Calculated properties

| Crystal | Symmetry | Case | Functional | Calculated largest spacing between adjacent energy levels near the Fermi level [eV] | Calculated gap between the highest occupied and lowest unoccupied levels [eV] | measured |
|---|---|---|---|---|---|---|
| ScIn$_{3}$Al$_{4}$N$_{8}$ | P3m1 | point defect Ga$_{\mathrm{In}}$ (site 3 of 3), 1 out of 9 | DD-RSH-CAM | 2.555 | 2.555 | - |
| β-magnesium molybdate | - | point defect W$_{\mathrm{Mo}}$ (site 2 of 2), 1 out of 4 | DD-RSH-CAM | 7.527 | 7.527 | MgMoO4 (C2/m): optical gap = 4.97 eV (the energy at which the edge's Urbach tails converge, from 100 to 500 K, by optical absorption, on a single crystal) |
| Rb2PbO3 | Pnma | - | DFT-HSE06 | 2.774 | 2.774 | - |
| monoclinic magnesium tungstate | - | point defect Ag$_{\mathrm{W}}$, 1 out of 4 | GAM | 2.058 | 0.000 | undoped MgWO4 (wolframite, monoclinic, P2/c): band gap = 4.06 eV |